Compound	Space group	Method	Average volume per atom [Å³ per atom]	observed
KGdCuO3	Immm	r2SCAN+U	14.7	-
ZrNi6Si6	P6/mmm	r2SCAN	12.1	-
monoclinic CoFeSi	C2/m, #12	r2SCAN	10.7	-
tetragonal Ca₄LaTe₅	I4/mmm, #139	r2SCAN+rVV10	32.4	-
Ag2AlBSe4	I-4	HSE06	21.9	-
hexagonal AsPtTm	P6₃/mmc, #194	r2SCAN	19.4	-
orthorhombic Br₃InMg	Pnma, #62	HSE06+D3	27.3	volume 28.69 Å³/atom (diffraction)
monoclinic Ge₂IrLu₂	C2/m, #12	r2SCAN	19.5	-
hexagonal Al₃CuEr₃Si₂	P6̄2m, #189	r2SCAN	18.5	-
monoclinic O₃Rb₂Zn₂	P2₁/c, #14	r2SCAN	15.9	-
SiAs4S7	P-3m1	HSE06+D3	18.8	-
monoclinic AsLaO₃	P2₁/m, #11	HSE06	14.1	-
tetragonal FeO₆SbV	P4₂nm, #102	r2SCAN+U	10.6	-
monoclinic CGa₃N₃Si	Pm, #6	HSE06+D3	10.8	-
trigonal Cd₂O₇Rb₂Si₂	P3̄1m, #162	r2SCAN+rVV10	13.3	-
Fe6Ga2B	Fm-3m	r2SCAN	11.8	-